First-principles data

At the DFT-PBE level, rhombohedral Zn₃InGaO₆ in R3m, no. 160 (uniaxial [0001] strain of +1.5%) shows a mean transverse strain of -0.441 %.
At the optB88-vdW level, tetragonal Sn₂Al in I4/mmm, no. 139 (lattice fixed to that of In₂Al) (remark: doubtful: the k-mesh, or the interpolation on it, may be too coarse) shows a density of states within about 0.2 eV of the Fermi level of 0.562 states/eV per atom and a mean Fermi velocity of 10.97 10⁵ m/s.
According to SevenNet-0 (machine-learned potential), Sr2AlNbO6 in P4/mmm has a lowest optical phonon at the zone centre (negative if imaginary) of 66.29 cm⁻¹.
According to PBE+D3(BJ), trigonal Al₂InGa₃As₆ in P31m, no. 157 (+1.6% biaxial (0001) strain at constant perpendicular cell length) has a mean electron effective mass of 0.03 m_e.
At the DFT-PBE level, rhombohedral Be₂Zn₃Se₂Te₃ in R3m, no. 160 (remark: doubtful) shows a static dielectric constant of 11.
In the lab, SiO2 (amorphous) shows an electron mass of 0.5 m_e (film, tunnelling effective mass, thermally grown thin oxide, Fowler-Nordheim tunnelling). According to DFT-PBE, hexagonal silicon(IV) oxide in P6₂22, no. 180 has a mean electron effective mass of 0.52 m_e.
As measured, InSb (F-43m) has a shear modulus of 22.1 GPa (isotropic average of measured elastic constants), a Young's modulus of 61.9 GPa (zincblende, isotropic polycrystal average), a C11 of 67.2 GPa (ZnS type, single crystal, adiabatic), a C12 of 36.49 GPa (zincblende, single crystal, 298 K, adiabatic), a C44 of 30.2 GPa (cubic, single crystal, 298 K) and a Poisson's ratio of 0.298 (isotropic average of measured elastic constants). At the DFT-PBE level, indium monoantimonide-I shows a shear modulus (Hill average) of 19.07 GPa, a Young's modulus (Hill average) of 48.76 GPa, an elastic constant C11 of 53.76 GPa, an elastic constant C12 of 28.18 GPa, an elastic constant C44 of 24.92 GPa and a Poisson's ratio (Hill average) of 0.279.
At the DFT (LDA) level, trigonal Pb₂HgS₃ in P3̄m1, no. 164 shows a volume of 23 Å³/atom.
At the TPSS level, trigonal ZrNb₅CN₅ in P3m1, no. 156 shows a density of states within about 0.4 eV of the Fermi level of 0.279 states/eV per atom.
According to DFT-PBEsol, famatinite-type Cu₃SbSe₄ ((001) biaxial strain, ε = +3%) has a density of states within about 0.2 eV of the Fermi level of 0.357 states/eV per atom, an energy relative to the unstrained cell of 7.767 meV/atom and a mean in-plane stress, positive in tension of 1.828 GPa.
At the DFT-PBE level, trigonal SnSi₂C₃ in P3m1, no. 156 shows a mean electron effective mass of 0.38 m_e.
At the DFT (LDA) level, monoclinic VHfSSe₃ in Pm, no. 6 shows a density of states within about 0.2 eV of the Fermi level of 0.523 states/eV per atom, a spin polarisation near the Fermi level of 62.05 % and a largest spin moment on one atom of 0.970 μB.
According to SevenNet-0 (machine-learned potential), hexagonal Ca₃FeN₃ in P6₃/m, no. 176 (+1% biaxial (0001) strain at constant perpendicular cell length) has an energy relative to the unstrained cell of 1.533 meV/atom and a mean in-plane stress, positive in tension of 1.424 GPa.
According to DFT-PBEsol, MnP-type nickel monogermanide ((100) biaxial strain, ε = -0.8%) (remark: doubtful) has an energy relative to the unstrained cell of 1.288 meV/atom.
At the SevenNet-0 (machine-learned potential) level, ReO3-type tungstia ((110) biaxial strain, ε = +0.75%) shows a lowest optical phonon at the zone centre (negative if imaginary) of -146.9 cm⁻¹.
According to DFT (LDA), rhombohedral Zr₂RhAuSn₂ in R3m, no. 160 has a mean electron effective mass of 1.00 m_e.